monoclinic RbKGe2Cl6 [Pc], gap: HSE06 / the Bethe-Salpeter equation (on r2SCAN's bands, from HSE06's gap) / photon energy of the first bright exciton (counted from HSE06's gap): 2.96 eV
CuNiCr4S8 [F-43m] / r2SCAN meta-GGA / net moment: 0.65 μB per atom
hexagonal VO [P-6m2] / r2SCAN+U / largest atomic moment: 1.93 μB / magnetisation: 0.00 T / lead of parallel spins over the best other order: -563 meV per magnetic atom
cubic Nb3Ir4Sn4 [P-43m] / r2SCAN meta-GGA / volume: 21.7 Å³ per atom
rhombohedral GdRh3 [R-3m] / r2SCAN meta-GGA / energy of formation: -0.56 eV per atom
triclinic Li3Co2(PO4)(P2O7) [P1] / r2SCAN+U / calculated band gap: 3.84 eV
orthorhombic K4FeCrS4 [I222] / r2SCAN meta-GGA / net moment: 0.00 μB per atom
monoclinic YCu2Br6 [C2/m] / r2SCAN+rVV10 / energy of formation: -1.13 eV per atom
monoclinic Sr2Co2O5 [Pm] / r2SCAN+U / largest atomic moment: 2.92 μB / magnetisation: 0.00 T / size of the spin polarisation at Fermi level: 74 % / lead of parallel spins over the best other order: -38 meV per magnetic atom [experimental value: SrCoO2.5 (Ima2): ordered moment = 3.12 μB (for Co, give or take 0.13, the larger of two, on the octahedral site, at 10 K, by neutron diffraction, on a powder)]
orthorhombic TlPdCrF6 [Pmmm] / r2SCAN+U / energy of formation: -2.22 eV per atom
trigonal LuCuSe2 [P3m1] / r2SCAN meta-GGA / mass that the first step gives off as Se: 10.0 %
monoclinic Th3PaAl4 [Pm] / r2SCAN meta-GGA / volume: 26.1 Å³ per atom
orthorhombic NaInSn2 [P212121] / HSE06 hybrid DFT / calculated band gap: 0.40 eV
tetragonal BaCrO3 [P4/mbm] / r2SCAN+U / density: 6.51 g/cm³
monoclinic BaSn2O2(OH)2 [P21/m] / r2SCAN+rVV10 / energy of formation: -1.76 eV per atom
Yb3Ag4 [Immm] / r2SCAN meta-GGA / density: 9.33 g/cm³ / energy above competing phases: 29 meV/atom / cohesive energy: 2.80 eV/atom / states at Fermi level: 0.70 per eV per atom